IrCoSi2 in P21, (100) surface, 9.1 Å film
functional: DFT (PBEsol)
mean distance to the nearest neighbour: 2.309 Å
distance between the film's outermost nuclei: 8.099 Å
shortest distance between two atoms: 2.258 Å

MnPS3 in C2/m, two-dimensional (2D) nanosheet, 1 layer
functional: DFT-LDA
remark: not the ground state
work function: 5.47 eV
experiment: MnPS3 (layered MPS3 structure, C2/m): work function = 5.45 eV (few layers, 13 layers, (001) face, ARPES secondary electron cutoff)

NbVO5 in P1, neutral vanadium self-interstitial, 28-atom cell
functional: revPBE
net spin moment of the cell: 5 μB
largest spin moment on one atom: 1.245 μB

HfSiO4 in F-43m, (110) surface, 11.6 Å film
functional: HSE06@PBE
electron affinity: 4.18 eV